Simulation summary

| compound | symmetry | system | functional | remark | result | measured |
|---|---|---|---|---|---|---|
| titanium aluminium carbide 312 MAX phase | - | - | GGA-PBE | - | average DOS within approximately ±0.4 eV of the Fermi level 0.327 states/eV per atom | - |
| HgSe2Zn | R3m | - | LDA | without LO-TO splitting | highest optical phonon frequency at Γ 217 cm-1 | - |
| Ge2Pd2Pt3Si3 | Cmmm | - | GGA-PBEsol | - | formation energy per atom -0.28 eV/atom | - |
| NbO5Ta | C2/m | under uniaxial strain of -3.6% in the [010] direction, other dimensions fixed | HSE06@PBE | - | calculated E_g^dir 4.368 eV | - |
| BN2Ru | P-6m2 | - | rVV10 | - | frequency of the lowest Γ-point optical mode (negative values denote imaginary frequencies) -277.0 cm-1 | - |
| chromium(VI) oxide (CrO3) | Ama2 | +1.5% [001] uniaxial strain | PBE+D3(BJ) | - | a-axis lattice constant 5.747 Å; b-axis lattice constant 8.412 Å; c-axis lattice parameter 4.854 Å; density ρ 2.830 g/cm3; mean nearest-neighbour distance 1.626 Å; minimum distance from O to its nearest neighbors 1.581 Å | CrO3 (Ama2): a = 5.743, b = 8.557, c = 4.789 Å (diffraction, on the paper's own axes); unstrained CrO3 (orthorhombic, Ama2): density 2.81 g/cm³ |
| As2Ga2In2PSb | Pmm2 | +0.8% [001] uniaxial strain | GGA-PBEsol | - | a-axis lattice constant 4.176 Å; b-axis lattice constant 8.369 Å; c-axis lattice parameter 5.986 Å; density ρ 5.330 g/cm3; mean nearest-neighbour distance 2.505 Å; minimum distance from As to its nearest neighbors 2.491 Å | - |
| Eu2Ga9Ru5 | I4/mmm | - | PBE+U | - | atomic volume 16.7 Å³/atom | - |
| carbon dioxide (CO2) | P6222 | - | PW91 | - | formation energy per atom -0.60 eV/atom | - |
| CdPb6Se8Zn | P2/m | - | optB86b-vdW | - | calculated band gap E_g 0.46 eV | - |
| FHK2 | P4/mmm | +1% isotropic strain within the (110) plane | GGA-PBEsol | - | ε_s 7.7 | - |
| tetragonal tungstic oxide | P4/ncc | +1.5% isotropic strain within the (100) plane | GGA-PBE | - | c-axis lattice parameter 8.089 Å; density ρ 6.607 g/cm3; mean nearest-neighbour distance 1.840 Å; minimum distance from O to its nearest neighbors 1.763 Å; maximum first-shell bond length around oxygen 1.918 Å; lattice strain perpendicular to the (100) planes -0.465 % | unstrained WO3 (P21/c): density 7.16 g/cm³; unstrained WO3 (P4/ncc): a = 5.288, c = 7.863 Å (diffraction) |
| h-boron nitride | P63/mmc | - | rev-vdW-DF2 | - | atomic volume 9.0 Å³/atom | volume 9.04 Å³/atom (diffraction) |
| C2SiTi | P63mc | P = 4 GPa | CHGNet 0.3.0 (machine-learned potential) | - | frequency of the lowest Γ-point optical mode (negative values denote imaginary frequencies) 31.82 cm-1 | - |
| beta-tin-type indium(III) antimonide | - | -1% isotropic strain within the (001) plane | r²SCAN | - | lattice strain perpendicular to the (001) planes 0.762 % | - |
| Cl6TiZn | R-3 | - | PET-MAD-S 1.6 (machine-learned potential) | without LO-TO splitting | highest optical phonon frequency at Γ 338 cm-1 | - |
| Al3GaSb2As2 | Fmm2 | +1.6% biaxial strain in the (001) plane | GGA-PBE | - | a-axis lattice constant 8.587 Å; b-axis lattice constant 8.602 Å; c-axis lattice parameter 11.80 Å; density ρ 4.144 g/cm3; mean nearest-neighbour distance 2.574 Å; minimum distance from As to its nearest neighbors 2.540 Å | - |
| Ge3Mo2Si | Pm | - | r²SCAN | - | minimum distance from Si to its nearest neighbors 2.497 Å; maximum first-shell bond length around silicon 3.024 Å | - |
| H6KLaZn | P3m1 | sheared by +4.5% between the [0001] and [1-100] axes | GGA-PBEsol | - | mean nearest-neighbour distance 1.954 Å; minimum distance from H to its nearest neighbors 1.781 Å; maximum first-shell bond length around hydrogen 1.852 Å | - |
| HfN2Nb | P4/mmm | - | rSCAN | - | average DOS within approximately ±0.2 eV of the Fermi level 0.427 states/eV per atom; mean Fermi speed 8.354 10⁵ m/s | - |
| YInF6 | P4/mmm | +0.75% biaxial strain in the (110) plane | r²SCAN | - | atomic volume 19.3 Å³/atom | - |
| Ga2In2SSe3 | P3m1 | - | GW (G0W0@PBEsol) | - | calculated E_g^dir 1.081 eV | - |
| CoCu4NiSn2 | Amm2 | +1.2% [001] uniaxial strain | SevenNet-l3i5 (machine-learned potential) | - | atomic volume 13.8 Å³/atom | - |
| Cu2GaInSe4 | I-4 | - | HSE | - | calculated E_g^dir 1.064 eV | - |
| InNSr | P42/mmc | - | GGA-PBE | - | average DOS within approximately ±0.2 eV of the Fermi level 0.490 states/eV per atom; Voigt–Reuss–Hill shear modulus 30.65 GPa; Hill Young's modulus E_H 76.48 GPa; elastic stiffness coefficient c11 112.0 GPa; elastic stiffness coefficient c12 49.36 GPa; elastic stiffness coefficient c13 20.65 GPa | - |
| W6Mn6B | Fd-3m | - | GGA-PBE | - | a-axis lattice constant 11.03 Å | - |
| Ta2Nb3N5 | C2/m | at 2 GPa | r²SCAN | - | calculated band gap E_g 0.00 eV | - |
| rock-salt InP | Fm-3m | on the lattice of InAs | r²SCAN | - | average DOS within approximately ±0.2 eV of the Fermi level 0.569 states/eV per atom; mean Fermi speed 6.649 10⁵ m/s | - |
| S5Se3W4 | Cm | -1% [001] uniaxial strain | PBE+D3(BJ) | - | atomic volume 18.2 Å³/atom | - |
| CoF4Ni | Cmmm | - | SevenNet-0 (machine-learned potential) | - | atomic volume 11.8 Å³/atom | - |
| wurtzite gallium(III) arsenide | P63mc | - | LDA | - | incompressibility 76 GPa | GaAs (cubic, F-43m): bulk modulus 75 GPa |
| thallium bismuth disulfide (TlBiS2) | R-3m | - | LDA | - | atomic volume 25.4 Å³/atom | volume 26.59 Å³/atom (295 K, diffraction) |